Computed values

Crystal  Symmetry  Case  Functional  Remark  Result  measured
Nb8C7N  P-3m1  -  SevenNet-0 (machine-learned potential)  -  transverse speed of sound in a polycrystal 3.439 km/s; elastic Debye temperature 512.7 K  -
SnPtS4  Imma  (110) surface, 5.1 Å film  DFT (PBE)  -  calculated smallest direct gap 0.362 eV  -
trigonal TiO2  P3121  -  DFT (PBE)  -  calculated widest gap near the Fermi level 3.369 eV; calculated gap between filled and empty levels 3.369 eV  TiO2 (phase not stated): band gap = 3.2 eV (pure)
GaAlSb2  C2/m  neutral Ga-on-Sb antisite, 32-atom cell, from the pure elements  r2SCAN meta-GGA  doubtful  formation energy 0.22 eV  -
orthorhombic ordered Sr2Mg0.5Zn0.5N2  Cmmm  -  SevenNet-l3i5 (machine-learned potential)  -  transverse speed of sound in a polycrystal 2.680 km/s; elastic Debye temperature 327.8 K  -
orthorhombic ordered NiGe0.5Si0.5(010) surface  Pmc21  film thickness 11.5 Å  DFT (PBEsol)  -  work function 4.46 eV  -
rhombohedral CdSnP2(11-20) surface  R3m  film thickness 8.3 Å  DFT (PBEsol)  -  electron affinity 4.57 eV  CdSnP2 (chalcopyrite, I-42d): electron affinity = 4.41 eV
rhombohedral PbSnS2(11-20) surface  R-3m  film thickness 6.3 Å  DFT (PBE)  -  work function 3.94 eV  Sn0.5Pb0.5S (alloy, orthorhombic layered (SnS type), Pnma): work function = 4.2 eV (film, (100) face, UPS)
tetragonal Ti2Ni2In  P42/mnm  -  r2SCAN meta-GGA  -  density of states within about 0.4 eV of the Fermi level 0.667 states/eV per atom  -
KSr2AsI2  P-6m2  (11-20) surface, 4.5 Å film  PBEsol+D3(BJ)  -  ionization energy 3.11 eV  -
In3PAs2  C2221  -  DFT (PBEsol)  -  elastic Debye temperature 253.4 K  -
CuPt-ordered In0.5Al0.5P  -  -  DFT (PBE)  -  volume 23.5 Å³/atom  -